Calculated properties

HfNbCN (P3m1) was studied in r²SCAN, where its lowest optical phonon at the zone centre (negative if imaginary) equals 161.7 cm⁻¹.
half-Heusler YPtSb was studied in PET-OMAD-S (machine-learned potential) (remark: without LO-TO splitting), where its highest zone-center phonon frequency equals 185 cm-1.
Within AM05, hcp Y (P6$_3$/mmc) (remark: without LO-TO splitting) is found to have a highest zone-center phonon frequency of 156 cm-1.
Within r²SCAN, NaNCO (R3m) ((0001)-plane biaxial strain: +0.5%) is found to have a volume of 13.9 Å³/atom. Experimentally, unstrained NaNCO (R3m) has a volume of 13.93 Å³/atom (diffraction).
HfVNbN$_3$ (I4mm) was studied in r²SCAN (remark: not the ground state; doubtful), where its formation energy equals -1.46 eV/atom.
Ca$_3$AsCl$_3$ (Pm$\bar{3}$m) was studied in HSE06@PBE, where its theoretical band gap equals 2.83 eV.
Ga2AlAs3 (I-4m2) (+0.75% uniaxial strain along [100]) was studied in GGA-PBEsol (remark: doubtful), where its lattice thermal conductivity along the c axis at 300 K equals 21.62 W/(m K).
Within GGA-PBE, TaHf$_2$C$_3$ (P$\bar{3}$m1) is found to have a formation energy of -0.95 eV/atom.
Within MACE-MPA-0 (machine-learned potential), rock-salt TaC (Fm$\bar{3}$m) (+3.6% [001] uniaxial strain) is found to have a volume of 11.4 Å³/atom. Experiment gives unstrained TaC (Fm-3m) a volume of 11.04 Å³/atom (diffraction).
cubic KTaO$_3$ ((001)-plane biaxial strain: +2%) was studied in PET-OMAD-S+D3(BJ) (machine-learned potential), where its volume equals 12.9 Å³/atom. In experiments on unstrained KTaO3 (Pm-3m), the volume is 12.69 Å³/atom (298 K, diffraction).
B2 MgSc (Pm$\bar{3}$m) was studied in GGA-PBEsol, where its density equals 2.541 g/cm³, its mean distance to the nearest neighbour equals 3.086 Å, its lattice constant a equals 3.564 Å and its mean distance from the Sc site to its 8 nearest neighbours equals 3.086 Å. Measurements on it find a = 3.597 Å (CsCl type, stoichiometric composition).
1T-PdTe$_2$ ((0001) in-plane biaxial strain of +2.4%, no out-of-plane cell relaxation) was studied in PET-MAD-S 1.6 (machine-learned potential), where its energy relative to the unstrained cell equals 12.63 meV/atom and its mean in-plane stress, positive in tension equals 3.167 GPa.
CuIr3 (Pm-3m) was studied in GGA-PBEsol, where its volume equals 13.6 Å³/atom.
Na4ClF3 (Pm-3m) was studied in HSE, where its theoretical band gap equals 7.47 eV.
CsCl-type ZrRu was studied in AM05, where its density of states within about 0.2 eV of the Fermi level equals 0.304 states/eV per atom, its mean Fermi velocity equals 6.993 10⁵ m/s, its shear modulus (Hill average) equals 87.20 GPa, its Young's modulus (Hill average) equals 228.2 GPa, its elastic constant C11 equals 359.7 GPa and its elastic constant C12 equals 118.1 GPa.
Ta2VN3 (P-62m) was studied in GGA-PBEsol (remark: doubtful), where its electron-phonon coupling constant λ equals 0.227.
zinc-blende CdSe ((111) in-plane biaxial strain of +2.4%, no out-of-plane cell relaxation) was studied in PET-MAD-S 1.6+D3(BJ) (machine-learned potential), where its energy relative to the unstrained cell equals 11.15 meV/atom and its mean in-plane stress, positive in tension equals 2.504 GPa.
LaCu$_2$ (P6/mmm) (under 2.5 GPa pressure) was studied in GGA-PBEsol, where its change in volume equals -3.180 %.
CaCuN (P6$_3$/mmc) was studied in GGA-PBEsol, where its elastic constant C44 equals 53.14 GPa, its Poisson's ratio (Hill average) equals 0.290, its longitudinal speed of sound in a polycrystal equals 5.983 km/s, its transverse speed of sound in a polycrystal equals 3.252 km/s and its elastic Debye temperature equals 459.2 K.
Within GGA-PBEsol, KCdP (P4/nmm) is found to have a shear modulus (Hill average) of 19.59 GPa, a Young's modulus (Hill average) of 49.10 GPa, an elastic constant C11 of 76.73 GPa, an elastic constant C12 of 14.67 GPa and an elastic constant C13 of 18.24 GPa.
rock-salt ZrC was studied in GGA-PBEsol, where its density of states within about 0.4 eV of the Fermi level equals 0.165 states/eV per atom, its Drude plasma energy (mean over directions) equals 3.211 eV and its resistivity times mean free path, ρλ (mean over directions) equals 30.50 10⁻¹⁶ Ω m².
Within rev-vdW-DF2, NaBiTe2 (R-3m) is found to have a volume of 33.6 Å³/atom.
γ-CuTi-type ZrAg was studied in r²SCAN, where its resistivity times mean free path, ρλ (in the basal plane) equals 12.22 10⁻¹⁶ Ω m² and its resistivity times mean free path, ρλ (along c) equals 16.77 10⁻¹⁶ Ω m².
InGaBN$_3$ (Imm2) was studied in PET-OMat-S (machine-learned potential) (remark: without LO-TO splitting), where its highest zone-center phonon frequency equals 880 cm-1.